Computed values

rVV10 gives the (11-20) surface of Si2GeSn (space group P3m1) (6.2 Å film, hydrogen-capped) a calculated energy band gap of 1.97 eV.

HSE06 gives GeLaO8SiTa (space group I-4m2, tetragonal) a calculated energy band gap of 4.70 eV.

LDA predicts that a 2D sheet of O4Pt4S3Se (space group P3m1, trigonal) (2 layers) has a calculated energy band gap of 0.00 eV.

HSEsol predicts that the (11-20) surface plane of AlB2P3 (space group P3m1, trigonal) (6.8 Å film) has a calculated energy band gap of 1.36 eV.

LDA+SOC gives the (001) surface of rock-salt NbC (space group Fm-3m) (11.1 Å film) a calculated energy band gap of 0.00 eV. Experimentally, bulk NbC (NaCl type, Fm-3m) has a band gap of 0 eV (a metal, no gap).

PBE+D3 predicts that the (11-20) surface plane of HgSeTeZn (space group R3m, rhombohedral) (8.6 Å film) has a calculated energy band gap of 0.98 eV.

HSE06 gives the (11-20) surface plane of GaIn3N4 (space group R3m, rhombohedral) (8.6 Å film) a calculated energy band gap of 1.34 eV.

revPBE predicts that the (0001) surface plane of quartz (O2Si) (space group P3221, trigonal) (7.3 Å film) has a calculated energy band gap of 3.79 eV. As measured, bulk O2Si (quartz, P3121) has a band gap of 9.0 eV (approximate).

HSE06@PBE gives a (11-20) film of Ga3Al2Sb5 (about 9 Å thick ({110} on the underlying cubic axes)) a calculated energy band gap of 1.22 eV.

PBE0@PBE gives w-BN (space group P63mc) a calculated energy band gap of 7.28 eV. When BN (h-BN, P63/mmc) is measured, the band gap is 5.97 eV (approximate).

LDA gives the (110) surface plane of Pt2Mo-type MoNi2 (10.5 Å film) a calculated energy band gap of 0.00 eV.

PBEsol gives the (010) surface of CaSn (space group Cmcm) (11.3 Å film) a calculated energy band gap of 0.00 eV.

LDA predicts that Al3InSb4 (space group P-43m, cubic) has a calculated energy band gap of 0.78 eV.

r2SCAN predicts that a slab model of the (0001) surface of IrMn3 (about 8 Å thick) has a calculated energy band gap of 0.00 eV.

LDA predicts that a 2D sheet of SSeZr (space group Cm, monoclinic) (2 layers) has a calculated energy band gap of 0.63 eV. Experimentally, SSeZr (P-3m1) has a band gap of 1.46 eV (single crystal, n-type, approximate).

PBE0@PBE gives a slab model of the (001) surface of O2Sn (about 8 Å thick) a calculated energy band gap of 2.87 eV.

r2SCAN predicts that the (10-10) surface plane of F6K2Pt (space group P-3m1, trigonal) (20.4 Å film) has a calculated energy band gap of 2.90 eV.

HSE06@PBE predicts that the (10-10) surface plane of layered hexagonal AlN (5.7 Å film) has a calculated energy band gap of 2.87 eV. When bulk AlN (phase not stated) is measured, the band gap is 6.2 eV (298 K, second group's measurement, ±0.1 eV, optical absorption).

PW91 predicts that the (100) surface plane of As2GaIn2P (space group Imm2, orthorhombic) (4.2 Å film) has a calculated energy band gap of 1.61 eV.

PBE0@PBE predicts that a (001) film of AgCl (about 11 Å thick) has a calculated energy band gap of 3.33 eV.

MS2 predicts that rocksalt NTi has a calculated energy band gap of 0.00 eV. In the lab, it shows a band gap of 0 eV (rock-salt (B1), a metal, no gap).

PBE gives K2NbO6Ta (space group P4mm, tetragonal) a calculated energy band gap of 1.81 eV. Measurements on KTa0.5Nb0.5O3 (alloy) find a band gap of 3.6 eV.

PBEsol gives MgZnO2 (space group P3m1) a calculated energy band gap of 1.70 eV. In experiments on Mg0.5Zn0.5O (alloy), the band gap is 4.5 eV (film, metastable solid solution).

mBJ predicts that M'-O4TaY (space group P2/c, monoclinic) has a calculated energy band gap of 5.27 eV. In the lab, it shows an optical gap of 5.1 eV (at an unstated temperature, from absorption and luminescence, on a powder).

HSEsol predicts that the (111) surface plane of antifluorite K2S (8.6 Å film) has a calculated energy band gap of 2.87 eV.

HSE06 gives the (001) surface plane of B1 CaTe (18.9 Å film) a calculated energy band gap of 2.41 eV. As measured, bulk CaTe (Fm-3m) has an optical gap of 4.1 eV.

optB88-vdW gives GeHg2O4 (space group Fddd, orthorhombic) a calculated energy band gap of 1.09 eV.

PBE gives a slab model of the (001) surface of O2Zr (about 8 Å thick) a calculated energy band gap of 2.82 eV.

PBE gives the (11-20) surface plane of MoP (space group P63/mmc, hexagonal) (12.9 Å film) a calculated energy band gap of 0.00 eV. Experimentally, bulk MoP (P-6m2) has a band gap of 0 eV (a metal, no gap).

HSE06@PBE predicts that the (11-20) surface plane of CdS2Zn (space group R3m, rhombohedral) (6.0 Å film) has a calculated energy band gap of 2.97 eV.

LDA predicts that the (001) surface plane of Al9Rh2 (space group P21/c, monoclinic) (13.0 Å film) has a calculated energy band gap of 0.00 eV.

HSE06@PBE gives a 2D sheet of Bi2BrClO2 (space group P21/m, monoclinic) (2 layers) a calculated energy band gap of 3.34 eV.